First-principles data

At the r²SCAN level, orthorhombic Pd4SiGe in Imma, no. 74 shows a mass per unit volume of 9.685 g/cm³, a mean nearest-neighbour (NN) spacing of 2.390 Å, an a-axis lattice constant of 5.342 Å, a unit cell dimension b of 5.352 Å, a lattice parameter c of 12.63 Å and an average distance between Si and its 9 nearest neighbours of 2.588 Å. At the r²SCAN level, rhombohedral In4AlAs4Sb in R3m, no. 160 shows a mass per unit volume of 5.271 g/cm³, a mean nearest-neighbour (NN) spacing of 2.607 Å, an a-axis lattice constant of 4.319 Å and an Al-site bond length averaged over the 4 nearest neighbours of 2.553 Å. According to HSE06, orthorhombic Ra4TeSeF4 in Cmmm, no. 65 has a mass per unit volume of 7.035 g/cm³, a mean nearest-neighbour (NN) spacing of 2.920 Å, an a-axis lattice constant of 6.235 Å, a unit cell dimension b of 14.41 Å, a lattice parameter c of 6.236 Å and an average distance between Te and its 20 nearest neighbours of 4.053 Å. According to r²SCAN, orthorhombic TaSi (tantalum silicide) in Cmcm, no. 63 has a mass per unit volume of 11.48 g/cm³, a mean nearest-neighbour (NN) spacing of 2.484 Å, an a-axis lattice constant of 3.466 Å, a unit cell dimension b of 9.274 Å, a lattice parameter c of 3.764 Å and a Ta-site bond length averaged over the 7 nearest neighbours of 2.637 Å. At the r²SCAN level, Nb2CSb in R-3m shows a mass per unit volume of 8.189 g/cm³, a mean nearest-neighbour (NN) spacing of 2.402 Å, an a-axis lattice constant of 3.347 Å, a lattice parameter c of 20.04 Å and a Nb-site bond length averaged over the 3 nearest neighbours of 2.209 Å. At the r²SCAN level, orthorhombic Zr2PtRuSi2 (zirconium platinum ruthenium silicide) in Pmn2_1, no. 31 shows a mass per unit volume of 9.138 g/cm³, a mean nearest-neighbour (NN) spacing of 2.562 Å, an a-axis lattice constant of 3.946 Å, a unit cell dimension b of 6.607 Å, a lattice parameter c of 7.456 Å and a Ru-site bond length averaged over the 12 nearest neighbours of 2.813 Å. At the r²SCAN level, cubic dicopper antimonide (Cu2Sb) in Fm-3m, no. 225 shows a mass per unit volume of 7.580 g/cm³, a mean nearest-neighbour (NN) spacing of 2.606 Å, an a-axis lattice constant of 6.019 Å and a Cu-site bond length averaged over the 4 nearest neighbours of 2.606 Å. Measurements on Cu2Sb (cuprostibite, P4/nmm) find a density of 8.42 g/cm³ (calculated from cell, natural mineral, X-ray). According to r²SCAN, orthorhombic KCuSe (potassium copper selenide) in Cmcm, no. 63 has a mass per unit volume of 3.636 g/cm³, a mean nearest-neighbour (NN) spacing of 2.622 Å, an a-axis lattice constant of 6.614 Å, a unit cell dimension b of 8.142 Å, a lattice parameter c of 6.162 Å and a Cu-site bond length averaged over the 2 nearest neighbours of 2.260 Å. According to r²SCAN, B2 PdIn (+0.8% uniaxial strain parallel to [110]) has a mass per unit volume of 10.52 g/cm³, a mean nearest-neighbour (NN) spacing of 2.822 Å, a minimum distance from In to its nearest neighbors of 2.822 Å, a longest In–neighbour distance in the first coordination sphere of 2.839 Å and a strain averaged over the two transverse directions of -0.302 %. According to r²SCAN, orthorhombic Li2HgSiSe2Te2 in Fmm2, no. 42 has a mass per unit volume of 4.988 g/cm³, a mean nearest-neighbour (NN) spacing of 2.465 Å, an a-axis lattice constant of 8.404 Å, a unit cell dimension b of 8.679 Å, a lattice parameter c of 11.97 Å and a Li-site bond length averaged over the 4 nearest neighbours of 2.634 Å. At the PBEsol level, Ca2TiGeO6 in Fm-3m shows a mass per unit volume of 4.535 g/cm³, a mean nearest-neighbour (NN) spacing of 2.034 Å, an a-axis lattice constant of 7.574 Å and a Ca-site bond length averaged over the 12 nearest neighbours of 2.678 Å. According to r²SCAN, Pb4ZnS4Te in Imm2 has a mass per unit volume of 5.714 g/cm³, a mean nearest-neighbour (NN) spacing of 2.744 Å, an a-axis lattice constant of 4.384 Å, a unit cell dimension b of 4.392 Å, a lattice parameter c of 34.71 Å and a Pb-site bond length averaged over the 4 nearest neighbours of 2.910 Å. At the r²SCAN level, tetragonal InGa2Al2P5 (indium gallium aluminum phosphide) in I-4m2, no. 119 shows a mass per unit volume of 3.600 g/cm³, a mean nearest-neighbour (NN) spacing of 2.387 Å, an a-axis lattice constant of 3.920 Å, a lattice parameter c of 27.80 Å and a P-site bond length averaged over the 4 nearest neighbours of 2.404 Å. According to r²SCAN, tetragonal Pb4MgS3Se2 in I4mm, no. 107 has a mass per unit volume of 6.970 g/cm³, a mean nearest-neighbour (NN) spacing of 2.771 Å, an a-axis lattice constant of 4.215 Å, a lattice parameter c of 29.69 Å and a Mg-site bond length averaged over the 6 nearest neighbours of 2.863 Å. According to r²SCAN, tetragonal intermetallic V2Pd5Pt in I4/mmm, no. 139 has a mass per unit volume of 11.79 g/cm³, a mean nearest-neighbour (NN) spacing of 2.736 Å, an a-axis lattice constant of 5.471 Å, a lattice parameter c of 7.805 Å, an average distance between Pt and its 12 nearest neighbours of 2.744 Å and an average distance between Pd and its 12 nearest neighbours of 2.744 Å. According to r²SCAN+D3(BJ), monoclinic BiIn2ScTe6 (bismuth indium scandium telluride) in Cm, no. 8 has a mass per unit volume of 6.409 g/cm³, a mean nearest-neighbour (NN) spacing of 2.905 Å, an a-axis lattice constant of 20.85 Å, a unit cell dimension b of 4.227 Å, a lattice parameter c of 7.434 Å and a conventional unit-cell parameter β of 98.84 °. At the r²SCAN level, LaAgOS in P4/nmm shows a mass per unit volume of 6.518 g/cm³, a mean nearest-neighbour (NN) spacing of 2.528 Å, an a-axis lattice constant of 4.066 Å, a lattice parameter c of 9.086 Å and an Ag-site bond length averaged over the 4 nearest neighbours of 2.679 Å. In the lab, it shows a density of 6.3 g/cm³ (directly measured, not from X-ray cell, measured density) and a = 4.05, c = 9.039 Å (single crystal, single-crystal X-ray diffraction). According to r²SCAN, LaYTl2Te3S in Pm has a mass per unit volume of 6.256 g/cm³, a mean nearest-neighbour (NN) spacing of 3.061 Å, an a-axis lattice constant of 7.725 Å, a unit cell dimension b of 4.436 Å, a lattice parameter c of 8.486 Å and a conventional unit-cell parameter β of 106.3 °. According to r²SCAN, Al3N2P in P3m1 has a mass per unit volume of 2.919 g/cm³, a mean nearest-neighbour (NN) spacing of 1.965 Å, an a-axis lattice constant of 3.313 Å, a lattice parameter c of 8.373 Å and a P-site bond length averaged over the 4 nearest neighbours of 2.247 Å. According to PBEsol, monoclinic BeAu2I3Br in Cm, no. 8 has a mass per unit volume of 6.491 g/cm³, a mean nearest-neighbour (NN) spacing of 2.411 Å, an a-axis lattice constant of 9.074 Å, a unit cell dimension b of 8.241 Å, a lattice parameter c of 7.425 Å and a conventional unit-cell parameter β of 127.3 °. According to r²SCAN, trigonal Ca2CdO3 (calcium cadmium oxide) in P-3m1, no. 164 has a mass per unit volume of 4.893 g/cm³, a mean nearest-neighbour (NN) spacing of 2.379 Å, an a-axis lattice constant of 3.396 Å, a lattice parameter c of 8.173 Å and a Ca-site bond length averaged over the 6 nearest neighbours of 2.388 Å. According to r²SCAN, zeta-V4C3 has a mass per unit volume of 5.854 g/cm³, a mean nearest-neighbour (NN) spacing of 2.028 Å, an a-axis lattice constant of 2.908 Å, a lattice parameter c of 27.85 Å and a shortest V–X distance (X any atom) of 1.990 Å. Experimentally, it has a = 2.917, c = 27.83 Å (laitakarite type). According to HSE06, rhombohedral HgAl4As4Se in R3m, no. 160 has a mass per unit volume of 4.760 g/cm³, a mean nearest-neighbour (NN) spacing of 2.459 Å, an a-axis lattice constant of 4.058 Å, a lattice parameter c of 50.42 Å and a Hg-site bond length averaged over the 4 nearest neighbours of 2.648 Å. According to r²SCAN, cubic intermetallic YHfInGa in F-43m, no. 216 has a mass per unit volume of 8.451 g/cm³, a mean nearest-neighbour (NN) spacing of 3.067 Å, an a-axis lattice constant of 7.082 Å and a Hf-site bond length averaged over the 8 nearest neighbours of 3.067 Å.